Computed values

Cu3MgO4 in P42/m by r2SCAN+U -> mean atomic volume 10 Å³ per atom
monoclinic Sr₂ScSbO₆ by r2SCAN -> mean atomic volume 13 Å³ per atom
monoclinic CoPt₂ in C2/m, No. 12 by r2SCAN -> mean atomic volume 14 Å³ per atom
cubic Sc₃HgC in Pm-3m, No. 221 by r2SCAN -> mean atomic volume 18 Å³ per atom
trigonal Ga₂AlP₃ in P3m1, No. 156 by r2SCAN -> mean atomic volume 20 Å³ per atom
NaCl-type scandium monoxide by r2SCAN -> mean atomic volume 11 Å³ per atom
tetragonal zinc sulfide in P4₂/mnm, No. 136 by r2SCAN+rVV10 -> mean atomic volume 20 Å³ per atom [observed: ZnS (8-layer polytype, P63mc): volume = 19.71 Å³/atom (diffraction)]
ScNi3Cu2 in Cmmm by r2SCAN -> mean atomic volume 13 Å³ per atom
MgSnO2(OH)2 in C2/m by r2SCAN+rVV10 -> mean atomic volume 10 Å³ per atom
CaBi2O6 in P42/mnm by r2SCAN -> mean atomic volume 14 Å³ per atom
orthorhombic SrPt₃O₆ in Immm, No. 71 by r2SCAN -> mean atomic volume 12 Å³ per atom
Ruddlesden–Popper Ba₃Zr₂O₇ by r2SCAN -> mean atomic volume 16 Å³ per atom
orthorhombic Ag₃Po₂ in Immm, No. 71 by r2SCAN -> mean atomic volume 25 Å³ per atom
trigonal MgRh₂Ge₂ in P-3m1, No. 164 by r2SCAN -> mean atomic volume 16 Å³ per atom
tetragonal Zr₆GeSi in P-4, No. 81 by r2SCAN -> mean atomic volume 21 Å³ per atom
SrPd2As2 in P4/nmm by r2SCAN -> mean atomic volume 20 Å³ per atom
orthorhombic Pd₃Te₂ in Ibam, No. 72, no spin by r2SCAN -> mean atomic volume 20 Å³ per atom
La2PN in R-3m by HSEsol -> mean atomic volume 22 Å³ per atom
orthorhombic Rb₂Zn₂HfS₅ in Cmcm, No. 63 by r2SCAN -> mean atomic volume 25 Å³ per atom
orthorhombic Ba₆ZnSnO₂ in Pmma, No. 51 by PBEsol -> mean atomic volume 31 Å³ per atom
hexagonal NiZnGe in P6₃/mmc, No. 194 by r2SCAN -> mean atomic volume 13 Å³ per atom
Lu12Zr11PO41N in Cm by r2SCAN -> mean atomic volume 15 Å³ per atom
rhombohedral Ag₃₂Pt(SO₄)₈Te₇ in R3, No. 146 by r2SCANh -> mean atomic volume 17 Å³ per atom
UTaO5 in C2/c by r2SCAN+U -> mean atomic volume 14 Å³ per atom